forsterite (Mg2SiO4) [Pnma] was studied in r²SCAN, where its average volume per atom equals 10.3 Å^3/atom. In the lab, Mg2SiO4 (Pnma) shows a volume of 10.37 Å³/atom (295 K, diffraction). trigonal RuIrBr6 [P-31m] was studied in r²SCAN+rVV10, where its largest atom-resolved magnetic moment equals 0.62 Bohr magnetons, its magnetization equals 0.00 T and its energy of the lowest non-ferromagnetic order relative to the ferromagnetic state equals -49.2 meV per magnetic atom.